Calculated properties

crystal; space group; system; observed; functional; calculated direct band gap [eV]
pyrite-type CdS₂; -; ε_[111] = +1%, uniaxial; -; HSE06@PBE; 2.425
SiO₂; P2₁3; -; SiO2 (P42/mnm): optical gap = 8.75 eV (single crystal, 290 K, optical absorption threshold); PBE0@PBE; 8.174